Task: estimate the PBE result for the (010) face of MgSnO$_2$ (P2$_1$/m) (3.5 Å film).
Answer: theoretical smallest direct gap 1.710 eV

Q: What does PBEsol give for the (010) surface of InGaAlN3 (Cm) (4.9 Å film)?
A: The theoretical smallest direct gap is 0.972 eV.

Q: What does HSE06@PBE give for the (11$\bar{2}$0) face of ordered PbS$_{0.5}$Se$_{0.5}$ (R3m) (6.3 Å film)?
A: The theoretical smallest direct gap is 1.317 eV.
In the lab, bulk PbS0.5Se0.5 (alloy, Fm-3m) shows a band gap of 0.33 eV (300 K).

Q: What does HSE06@PBE give for Cd$_2$MgSeTe$_2$ (P3m1)?
A: The theoretical smallest direct gap is 1.153 eV.

Task: estimate the HSE06@PBE result for a 2D sheet of ordered InBr$_{0.5}$I$_{0.5}$ (Amm2) (1 layer).
Answer: theoretical smallest direct gap 2.518 eV

Q: What does HSE06@PBE give for the (100) face of ordered Ga$_{0.8}$Al$_{0.2}$P (Imm2) (7.8 Å film)?
A: The theoretical smallest direct gap is 2.029 eV.

Q: What does PBE give for a 2D sheet of ZrTiN$_2$I$_2$ (Pmm2) (1 layer)?
A: The theoretical smallest direct gap is 0.547 eV.

Q: What does HSEsol give for ordered W$_{0.5}$Mo$_{0.5}$Se$_2$ (Pmma)?
A: The theoretical smallest direct gap is 1.616 eV.
As measured, W0.5Mo0.5Se2 (alloy, P63/mmc) has a smallest direct gap of 1.56 eV (optical absorption at room temperature).

Q: What does LDA give for the (101) face of Ge (I4/mmm) (10.3 Å film, hydrogen-capped)?
A: The theoretical smallest direct gap is 1.248 eV.

Task: estimate the PBE result for the (110) surface of 3C-SiC (F-43m) (10.9 Å film, hydrogen-capped).
Answer: theoretical smallest direct gap 1.907 eV
In the lab, bulk SiC (3C, F-43m) shows a smallest direct gap of 6.0 eV (298 K).

Task: estimate the HSE06@PBE result for LaSiGeTaO$_8$ (I$\bar{4}$m2).
Answer: theoretical smallest direct gap 5.175 eV

Q: What does HSE06@PBE give for a 2D sheet of alpha-MgCl$_2$ (R$\bar{3}$m) (2 layers)?
A: The theoretical smallest direct gap is 7.334 eV.
In experiments on bulk MgCl2 (R-3m), the band gap is 9.2 eV.

Task: estimate the HSE06 result for the (110) face of ordered Sb$_2$Se$_{1.5}$Te$_{1.5}$ (P$\bar{1}$) (14.0 Å film).
Answer: theoretical smallest direct gap 0.770 eV

Q: What does PBEsol give for the (11$\bar{2}$0) face of Ga$_2$AlAs$_3$ (P3m1) (10.1 Å film)?
A: The theoretical smallest direct gap is 1.091 eV.

Task: estimate the PBE result for a sheet of Hf3TiS8 (P-3m1) (3 layers).
Answer: theoretical smallest direct gap 0.642 eV

Task: estimate the PBE+D3(BJ) result for HfZr$_2$TiS$_8$ (Amm2).
Answer: theoretical smallest direct gap 1.118 eV